DFT results

Compound & Symmetry & Case & Method & Result & observed \\
\hline
YAlO3 & R-3 & at 4 GPa & PBEsol & a 5.180 Å; lattice constant c 14.16 Å; mass density 4.962 g cm⁻³; avg. NN distance r$_{NN}$ 1.956 Å; distance from yttrium to the closest atom in its first coordination shell 2.153 Å; longest Y–neighbour distance in the first coordination sphere 2.352 Å & YAlO3 (orthorhombic perovskite, Pnma) at ambient pressure: density = 5.35 g/cm³ \\
C14 Laves phase TiFe2 & P63/mmc & +2% uniaxial strain along [11-20] & EAM (force field) & E$_{strain}$ 3.607 meV per atom; uniaxial stress (tension positive) 4.252 GPa & - \\
Ni$_{2}$AlAs & Pmn2$_{1}$ & - & MACE-MPA-0 (machine-learned potential) & lowest optical-branch frequency at the BZ center (negative for an imaginary mode) 106.5 cm^-1 & - \\
Ba$_{2}$YNbO$_{6}$ & Fm-3m & -0.75% biaxial strain parallel to (110) & HSE06@PBE & theoretical band-gap energy 4.81 eV & unstrained Ba2YNbO6 (Fm-3m): band gap = 3.8 eV (powder, diffuse reflectance) \\
CdSn$_{5}$Se$_{6}$ & Pmm2 & - & rVV10 & mass density 5.844 g cm⁻³; avg. NN distance r$_{NN}$ 2.918 Å; a 4.268 Å; unit-cell edge length b 12.80 Å; lattice constant c 6.134 Å; average distance from the Se site to its 3 nearest neighbors 2.963 Å & - \\
Tl$_{3}$VSe$_{4}$ & I-43m & - & GW (G0W0@PBE) & theoretical band-gap energy 2.43 eV & - \\
CdZnGe & P-6m2 & pressurized to 8 GPa & PET-OMat-S (machine-learned potential) & mean atomic volume 17.8 Å³ per atom & - \\
WN & P6$_{3}$mc & - & HSE06 & theoretical band-gap energy 0.00 eV & - \\
Hf2Zr3O10 & R-3m & at 6 GPa & PBE & a 3.578 Å; lattice constant c 43.82 Å; mass density 8.107 g cm⁻³; avg. NN distance r$_{NN}$ 2.183 Å; distance from oxygen to the closest atom in its first coordination shell 2.172 Å; longest O–neighbour distance in the first coordination sphere 2.209 Å & - \\
PbZnS$_{2}$ & R3m & - & PBEsol & electron effective mass m* 0.47 mₑ & - \\
Ru$_{3}$Rh$_{2}$ & C2/m & - & PBE & a 16.61 Å; unit-cell edge length b 2.720 Å; lattice constant c 6.391 Å; mass density 12.19 g cm⁻³; avg. NN distance r$_{NN}$ 2.645 Å; lattice angle β of the conventional cell 106.2 deg & - \\
ordered In$_{0.5}$Al$_{1.5}$O$_{3}$ & R32 & - & PBEsol & a 4.959 Å; lattice constant c 26.79 Å; mass density 5.094 g cm⁻³; avg. NN distance r$_{NN}$ 1.894 Å; distance from indium to the closest atom in its first coordination shell 2.079 Å; longest In–neighbour distance in the first coordination sphere 2.238 Å & - \\